Calculated properties

[r2SCAN] AlBaInTe₄ in #23: shear modulus = 14 GPa, Young's modulus = 36 GPa
[r2SCAN] FePt₂ in #141: formation energy = -0.31 eV per atom
[r2SCAN] Ti5Ir3 in P4/mmm: formation energy = -0.81 eV per atom
[r2SCANh] In₂₆N₂₇Pb in #216: net magnetic moment = 0.00 μB per atom
[r2SCAN] cadmium gallium oxide spinel: density = 6.54 g/cm³, energy above competing phases = -17 meV/atom, cohesive energy = 4.42 eV/atom [lab value: density = 6.62 g/cm³ (spinel, X-ray density)]
[r2SCAN+rVV10, against HSE06's band edges] Ag₂In₂SSe₃ in #5, Si at the Se position: defect's donor level, below the conduction-band bottom = 1.02 eV, defect's acceptor level, above the valence-band top = 0.78 eV, defect's deepest level, from the nearer band edge = 0.38 eV
[r2SCAN] HfNTi in #65, neutral N vacancy, nitrogen-rich environment: formation energy = 4.05 eV
[HSE06] KGdPdO3 in C2/m: calculated least direct gap = 2.71 eV, calculated band gap with spin-orbit coupling = 2.37 eV, density = 6.40 g/cm³, energy above competing phases = -19 meV/atom
[r2SCAN+rVV10] CuInSnS4 in P4322: density = 4.91 g/cm³, energy above competing phases = -29 meV/atom, cohesive energy = 3.84 eV/atom [lab value: CuInSnS4 (cubic, Fd-3m): density = 4.86 g/cm³ (direct density measurement)]
[PBEsol] Ni₂Sc₂Sn in #127: shear modulus = 45 GPa, Young's modulus = 119 GPa
[r2SCAN] CeScSi in I4/mmm: largest atomic moment = 1.21 μB, magnetisation = 0.32 T, size of the spin polarisation at Fermi level = 83 %, lead of parallel spins over the best other order = 45 meV per magnetic atom [lab value: CeScSi (P-1): ordered moment = 1.51 μB (for Ce, 1.5 K, neutron powder diffraction)]
[the study of a defect in HSE06 (with r2SCAN's lattice and size correction)] Al₁₄Ca₁₁O₃₂ in #5, Lu at the Ca position: defect's donor level by HSE06, below the conduction-band bottom = 0.26 eV, defect's deepest level by HSE06, from the nearer band edge = 0.26 eV
[r2SCAN] AgMn₂Zn₉ in #123: density = 7.85 g/cm³, energy above competing phases = 15 meV/atom, cohesive energy = 1.95 eV/atom, states at Fermi level = 0.29 per eV per atom
[r2SCANh] Mg26HgSe27 in Fm-3m: volume = 20.6 Å³ per atom
[HSEsol] Pb₁₅Te₁₆Zn in #160: formation energy = -0.43 eV per atom
[r2SCAN] cubic SrSnO3 in Pm-3m: electronic permittivity by r2SCAN = 3.87
[vdW-DF-cx] Bi₂In₂Te₅ in #164: calculated band gap of a free layer = 0.00 eV
[r2SCAN] GeRh₇ in #225: shear modulus = 131 GPa, Young's modulus = 338 GPa
[r2SCAN] Nb₂O₁₂Y₅ in #2: density = 5.36 g/cm³, energy above competing phases = 12 meV/atom, cohesive energy = 7.15 eV/atom
[r2SCAN, at 300 K with vibrations] Mo2NiB2 in Immm: volume at 300 K with vibrations by r2SCAN = 10.30 Å³ per atom [lab value: volume = 10.23 Å³/atom (diffraction)]
[HSE06+D3] CdHgTe₂ in #160: net magnetic moment = 0.00 μB per atom
[r2SCAN] HfMnPt6 in Fm-3m: net magnetic moment = 0.00 μB per atom
[r2SCAN+U+rVV10] La₄O₈Pt in #12: formation energy = -3.05 eV per atom
[r2SCAN+rVV10] Mo₆NiTe₈ in #1: volume = 24.1 Å³ per atom